First-principles data

tetragonal Sr2HfNbO6 (I4/m), (100) plane strained biaxially by -2.25%
functional: PET-OMat-S (machine-learned potential)
average volume per atom: 13.4 Å³/atom

trigonal Au2CuInSb (P3m1)
functional: SCAN
density of states within about 0.2 eV of the Fermi energy: 0.327 states/eV per atom

hexagonal Hg2Bi (P6/mmm)
functional: PET-OMAD-S (machine-learned potential)
remark: doubtful: it relaxed to a cell whose proportions differ from the given one's by over 8%
lowest q = 0 optical phonon frequency ν_opt (minus sign if imaginary): -31.72 cm-1

orthorhombic ordered W0.25Mo0.75Se2 (Pmm2), (010) plane strained biaxially by -0.75%
functional: GFN1-xTB (tight binding)
remark: doubtful: it relaxed to a cell whose proportions differ from the given one's by over 8%
hole effective mass (harmonic mean over directions): 1.035 m0
strain energy per atom: 1.245 meV per atom
⟨σ_∥⟩ (tension positive): -1.318 GPa

MgCNi3 (Pm-3m)
functional: LAK
computed E_gap: 0.00 eV
experiment: band gap = 0 eV (a metal, no gap)

cubic ZrO2 (Fm-3m), at 1.5 GPa
functional: rigid-ion Morse (force field)
lowest q = 0 optical phonon frequency ν_opt (minus sign if imaginary): 442.3 cm-1

rhombohedral Sb3AsSe3 (R3m), uniaxial strain ∥ [1-100]: -2.4%
functional: r2SCAN+rVV10
computed min. direct gap: 1.669 eV

Zn2NCl (P3m1), +1% biaxial strain in the (0001) plane
functional: SevenNet-0+D3(BJ) (machine-learned potential)
remark: without LO-TO splitting
highest optical phonon frequency at Γ: 544 cm-1

orthorhombic Ca2Ni3O5 (Immm)
functional: PBE+U
ΔH_f: -1.88 eV per atom

B2 VRu (Pm-3m)
functional: DFT (LDA)
density of states within about 0.2 eV of the Fermi energy: 1.530 states/eV per atom

matlockite-type SrFBr, +5.4% shear deformation between [001] and [110]
functional: DFT (LDA)
hole effective mass (harmonic mean over directions): 1.118 m0
strain energy per atom: 6.123 meV per atom
σ_shear: 1.800 GPa

rhombohedral MoRu11 (R32)
functional: PET-MAD-S 1.6 (machine-learned potential)
ΔH_f: -0.02 eV per atom

tetragonal SrCdBiF (P4/nmm), at the lattice parameters of SrCdSbF
functional: DFT-PBEsol
mean distance to the closest neighbouring atom: 2.732 Å
mean Bi-site bond distance (CN = 4): 2.941 Å

tetragonal CaCo2PAs (I4mm)
functional: TPSS
total magnetic moment per atom: 0.23 μB/atom

ZnCo4O7 (C2/c)
functional: PBE+U
average volume per atom: 12.5 Å³/atom

monoclinic ordered Sn0.5Si0.5O2 (P2)
functional: DFT-r2SCAN
average volume per atom: 14.0 Å³/atom

MoGeSi (I4mm)
functional: SCAN
remark: doubtful
density of states within about 0.2 eV of the Fermi energy: 0.076 states/eV per atom

hexagonal TaTiCo6 (P-6m2), at the lattice parameters of TaVCo6
functional: DFT-r2SCAN
density of states within about 0.2 eV of the Fermi energy: 0.837 states/eV per atom

cubic Mn4N (Pm-3m), (111) plane strained biaxially by +1.2%
functional: DFT-PBE
remark: doubtful: it includes the strain energy of another functional's geometry
strain energy per atom: -7.575 meV per atom

trigonal ordered Mg0.5Zn0.5S0.75Se0.25 (P3m1)
functional: DFT-PBEsol
lattice parameter along the a axis: 3.939 Å
unit-cell parameter c: 12.90 Å
volumetric mass density: 3.396 g/cm³
mean distance to the closest neighbouring atom: 2.375 Å

hexagonal ordered Mg0.5Zn0.5O (P-6m2), uniaxial strain ∥ [0001]: -0.8%
functional: PET-OMAD-S (machine-learned potential)
remark: without LO-TO splitting
highest optical phonon frequency at Γ: 499 cm-1

hexagonal GaVC2 (P63mc)
functional: PET-OMat-S (machine-learned potential)
remark: without LO-TO splitting
highest optical phonon frequency at Γ: 838 cm-1

hexagonal SiSbAsO7 (P63)
functional: rev-vdW-DF2
hole effective mass (harmonic mean over directions): 2.864 m0

Al3PAs2 (P3m1)
functional: DFT-PBEsol
average volume per atom: 22.1 Å³/atom